Calculated properties

Ga₂Ir₆B (space group Fm3̄m, No. 225) by r2SCAN+rVV10 -> magnetic moment 0.0 μB/atom
Co2Mn7N9 (space group C2/m), (310) surface by r2SCAN -> surface energy 1.0 J/m2
AlAsO₃ (space group R3̄, No. 148) by r2SCAN -> volume 13 Å³/atom
SnTi₆Pb₂Sr₃O₁₈ (space group P3m1, No. 156) by r2SCAN (remark: with spin-orbit coupling) -> energy above competing phases 47 meV/atom
ordered Sr₀.₅Ca₀.₅NbO₃ (space group Pmn2₁, No. 31) by r2SCAN -> bulk modulus 178 GPa
NiRbO₂ (space group Cmcm, No. 63) by PBEsol -> magnetic moment 0.0 μB/atom
ordered Na₀.₅Li₀.₅BC (space group P6₃/mmc, No. 194) by r2SCAN -> formation energy -0.3 eV/atom
Ti₃GeO (space group Cmcm, No. 63) by r2SCAN -> shear modulus 86 GPa, Young's modulus 223 GPa
LaB₃O₆ (space group R3, No. 146) by HSE06 -> formation energy -2.9 eV/atom
inverse spinel In₂MgO₄ (space group P4₁22, No. 91) by HSEsol -> calculated band gap 3.1 eV
pyrochlore Ta₂Ca₂O₇(100) by r2SCAN -> surface energy 1.7 J/m2
Sc₃YB₈ (space group P6/mmm, No. 191) by r2SCAN -> magnetic moment 0.0 μB/atom
ordered K₀.₅Na₀.₅Cu₃S₂ (space group R3̄m, No. 166) by DD-r2SCANH with spin-orbit coupling -> excess of the least direct gap over the band gap by DD-r2SCANH 0.00 eV
W₆O₁₅N (space group Pm, No. 6) by r2SCAN -> volume 13 Å³/atom
ordered In₀.₂₅Ga₀.₇₅S (space group P3m1, No. 156) by HSE06 -> calculated least direct gap 2.31 eV
SnBa₂SbO₆ (space group Fm3̄m, No. 225) by r2SCAN+rVV10 -> lowest optical vibration at Γ 74 cm⁻¹, highest vibration at Γ, without the longitudinal shift 504 cm⁻¹
Pd₃Ni₃La₆P₁₆S (space group P4̄3n, No. 218) by r2SCAN -> magnetic moment 0.0 μB/atom
AlCaLiN₂ (space group P2₁/c, No. 14) by r2SCAN+rVV10 -> density 3.00 g/cm³, cohesive energy 4.71 eV/atom
ZrPtGe (space group Pnma) by r2SCAN -> volume 17 Å³/atom [measured: volume 16.91 Å³/atom (295 K, diffraction)]
InNb₂Ta₂ (space group I4/mmm, No. 139) by linear response in r2SCAN -> electron-phonon coupling λ 0.57
HOF (space group P212121) by r2SCAN+rVV10 -> magnetic moment 0.0 μB/atom
GaSbHBr (space group P3m1, No. 156) by HSE06 -> calculated band gap 1.4 eV
Ga₂NaGeAs₂P (space group R3m, No. 160), temperature: 300 by Boltzmann equation in PET-MAD, on a structure that the potential relaxed and DFT didn't -> share of the lattice thermal conductivity that is tunnelling between modes at 300 K by the Boltzmann equation in a learned potential 1.55 %, share of the heat-carrying phonons' scattering that is by four-phonon collisions at 300 K by the Boltzmann equation in a learned potential 15.5 %, free path beyond which half of the heat is carried at 300 K by the Boltzmann equation in a learned potential 29.2 nm, lattice thermal conductivity along a at 300 K by the Boltzmann equation in a learned potential 7.89 W/(m K), lattice thermal conductivity along b at 300 K by the Boltzmann equation in a learned potential 7.89 W/(m K), lattice thermal conductivity along c at 300 K by the Boltzmann equation in a learned potential 1.48 W/(m K)
La3Ir (space group Pnma) by r2SCAN -> density 7.95 g/cm³, energy above competing phases -3 meV/atom, cohesive energy 5.26 eV/atom, states at Fermi level 0.98 per eV per atom